Computed values

crystal  symmetry  case  experiment  functional  remark  result
tetragonal SiS₂  I4̄2d  -  -  r2SCAN+D4  -  calculated smallest valence-to-conduction band gap at the same k-point 3.562 eV
Cs₂K₃NaH₄Br₂  Amm2  -  -  PET-MAD-S 1.6+D3(BJ) (machine-learned potential)  -  compression modulus 12 GPa
graphite (C)  P63/mmc  +2.4% shear strain between [11-20] and [0001]  unstrained C (hexagonal graphite, P63/mmc): highest zone-centre phonon = 1588 cm⁻¹ (infrared spectroscopy)  BEEF-vdW  doubtful: it relaxed to a cell whose proportions differ from the given one's by over 8%; without LO-TO splitting  highest phonon wavenumber at q = 0 (without LO–TO splitting) 1568 1/cm
Ag₂CdGeS₂Te₂  Fmm2  -  -  PBEsol+D3(BJ)  -  calculated energy gap 0.00 eV
BaRhNiGa₂  I4̄m2  -  -  r2SCAN  -  ρ 7.035 g/cm³; average nearest-neighbour interatomic distance 2.617 Å; a-axis length 4.186 Å; cell length c 11.81 Å; average distance from the Ba site to its 16 nearest neighbors 3.530 Å
MgAl₂O₄  Cmcm  [001] axis strained uniaxially by -0.5%  -  AM05  -  calculated smallest valence-to-conduction band gap at the same k-point 5.159 eV
IrRuO4  Cmmm  1 + 1 superlattice  -  LDA  -  cell volume per atom 10.2 Å³ per atom
Cs₂MoF₅  P4/mmm  -  -  LDA  not the ground state; doubtful: it includes the strain energy of another functional's geometry  formation energy from the elements -2.68 eV per atom
Zr2Pt2GaSb  I-42d  +0.8% uniaxial strain along [110]  -  r2SCAN  -  a-axis length 6.313 Å; cell length c 12.52 Å; ρ 10.17 g/cm³; average nearest-neighbour interatomic distance 2.683 Å; shortest Pt nearest-neighbour distance 2.662 Å; maximum first-shell bond length around platinum 2.793 Å
BaScAgSe₃  Cmcm  -  -  r2SCAN+D3(BJ)  -  electron band mass 0.81 m_e
In₇P₄As₂Sb  R3m  -  -  PET-OMat-S (machine-learned potential)  -  formation energy from the elements -0.19 eV per atom
Ca₃FeNb₂O₉  P3̄m1  -  -  PBEsol  -  minimum optical phonon frequency ω_min at the Γ point (imaginary modes negative) -182.3 1/cm
CdIn₂SiAs₄  I4̄2m  -  -  LDA  -  cell volume per atom 25.4 Å³ per atom
In3Ga3NAs5  Pmm2  -  -  PBEsol  -  average DOS within approximately ±0.4 eV of the Fermi level 0.073 states/eV per atom
LaScAs  P4/nmm  -  -  LDA  -  calculated energy gap 0.00 eV
Cd₂Zn₂SeTe₃  R3m  -  -  r2SCAN  -  cell volume per atom 30.3 Å³ per atom